First-principles data

When the (11-20) surface of WP (P-6m2) (8.0 Å film) is calculated with MACE-MPA-0 (machine-learned potential), the surface energy is 2.19 J/m².

When a (110) film of RhMg (roughly 11 angstroms thick) is calculated with DFT-PBE, the computed band gap is 0.00 eV.

When the (001) surface plane of NbH (niobium monohydride) (I4/mmm) (5.9 Å thick layer) is calculated with DFT-PBE (remark: doubtful: it includes the strain energy of another functional's geometry), the surface energy is 2.39 J/m².

We ran DFT-PBE on BiInBa<sub>2</sub> (Amm2) and found that its lowest optical phonon at the zone centre (negative if imaginary) is 41.20 cm⁻¹.

We ran DFT (r2SCAN) on a Ca atom occupying a Ge lattice site in GeC<sub>7</sub> (P-43m) (1-in-8 replacement) and found that its net spin moment of the cell is 2 μB and its largest spin moment on one atom is 0.571 μB.

We ran HSE06@PBE on a sheet of 1T-tin disulfide (1-layer) and found that its ionization potential is 7.34 eV. Experiment gives SnS2 (P-3m1) an ionisation energy of 6.44 eV (single crystal, 300 K, slight surface contamination, possible band bending, XPS).

We ran DFT-PBEsol on SnCu<sub>3</sub> (P6<sub>3</sub>/mmc) and found that its density of states within about 0.2 eV of the Fermi level is 0.269 states/eV per atom.

We ran PET-MAD-S 1.6 (machine-learned potential) on CsBiRe2O8 (P-3m1) and found that its shear modulus (Hill average) is 5.72 GPa, its Young's modulus (Hill average) is 15.51 GPa, its elastic constant C11 is 29.18 GPa, its elastic constant C12 is 19.88 GPa, its elastic constant C13 is 12.71 GPa and its elastic constant C33 is 19.25 GPa.

When a sheet of SnSSe (P3m1) (1 layer) is calculated with DFT (r2SCAN) (remark: doubtful), the electron affinity is 5.39 eV.

We ran DFT-PBEsol on Ga<sub>2</sub>PAs(11-20) surface (P3m1) (5.9 Å thick layer) and found that its ionization potential is 5.46 eV.

When a sheet of Hf<sub>3</sub>SSe<sub>5</sub> (R3) (2L) is calculated with DFT (LDA), the hole mass (harmonic mean over directions) is 0.181 m_e.

We ran PBE+D3(BJ) on a sheet of Hf<sub>2</sub>As<sub>2</sub>BrI (Pmm2) (1-layer) and found that its cleavage energy is 0.33 J/m².

We ran hybrid DFT (HSE06) on a Ga atom occupying a Si lattice site (site 1 of 2) in HfSiC<sub>2</sub> (P3m1) (25% Ga doping) (remark: doubtful: the moment doesn't fit the electron count, so bands are partly filled on this k-mesh) and found that its computed widest gap near the Fermi level is 0.661 eV, its computed gap between filled and empty levels is 0.000 eV, its net spin moment of the cell is 0.833 μB and its largest spin moment on one atom is 0.266 μB.

We ran PET-OMat-S (machine-learned potential) on the (111) surface of PbF2 (Fm-3m) (17.0 Å film) and found that its surface energy is 0.21 J/m².

When a sheet of InTe (indium monotelluride) (P6<sub>3</sub>/mmc) (2L) is calculated with r2SCAN+D3(BJ), the mean distance to the nearest neighbour is 2.813 Å, the height between the outermost atoms is 14.51 Å and the mean spacing of the layers is 8.972 Å.

We ran DFT-PBE on Ga<sub>4</sub>InAs<sub>5</sub> (Imm2) (remark: doubtful) and found that its shear modulus (Hill average) is 36.11 GPa, its Young's modulus (Hill average) is 89.62 GPa, its Poisson's ratio (Hill average) is 0.241, its Vickers hardness (empirical estimate) is 5.452 GPa, its longitudinal speed of sound in a polycrystal is 4.540 km/s and its transverse speed of sound in a polycrystal is 2.652 km/s.

We ran MACE-MPA-0 (machine-learned potential) on a neutral Ga vacancy defect (site 2 of 2) in Ga<sub>5</sub>CuSe<sub>8</sub> (P-42m) (28-atom host supercell, chemical potentials taken from the elemental phases) and found that its formation energy is 2.68 eV.

When a Sb atom occupying a Sn lattice site (site 2 of 3) in Sn<sub>7</sub>Ir<sub>5</sub> (I4mm) (14.3% Sb doping) is calculated with DFT-PBE, the density of states within about 0.4 eV of the Fermi level is 0.295 states/eV per atom.

When a Cl atom occupying a Se lattice site (site 1 of 3) in Mg<sub>6</sub>S<sub>2</sub>Se<sub>3</sub>Te (P3m1) (1-in-12 replacement) is calculated with r2SCAN+rVV10 (remark: doubtful: the moment doesn't fit the electron count, so bands are partly filled on this k-mesh), the net spin moment of the cell is 0.556 μB and the largest spin moment on one atom is 0.018 μB.

When vacancy-ordered double perovskite cesium tin(IV) chloride (Fm-3m) is calculated with PET-OMAD-S+D3(BJ) (machine-learned potential), the volume is 28.2 Å³ per atom. In the lab, it shows a volume of 30.97 Å³/atom (diffraction).

When the (110) surface of beta-Mn2V2O7 (C2/m) (5.1 Å film) is calculated with MACE-MPA-0 (machine-learned potential), the surface energy is 0.47 J/m².

When GaInSSe (R3m) is calculated with DFT (LDA) (remark: without LO-TO splitting), the highest zone-center phonon frequency is 314 cm⁻¹.

When TiHfSi<sub>2</sub> (P2<sub>1</sub>/m) is calculated with DFT-PBEsol, the volume is 15.7 Å³ per atom.

We ran DFT (LDA) on PtSeTe (P3m1) and found that its density of states within about 0.4 eV of the Fermi level is 0.339 states/eV per atom.